Within PBE+D3, beryllonite (BeNaO₄P) is found to have an electronic permittivity of 2.54.
Experiment gives ZnGa2O4 (Fd-3m) an electronic permittivity of 3.78 (single crystal, infrared ellipsometry). Within r²SCAN, spinel ZnGa2O4 [Fd-3m] (on the r2SCAN+D4 structure) is found to have an electronic permittivity of 3.83.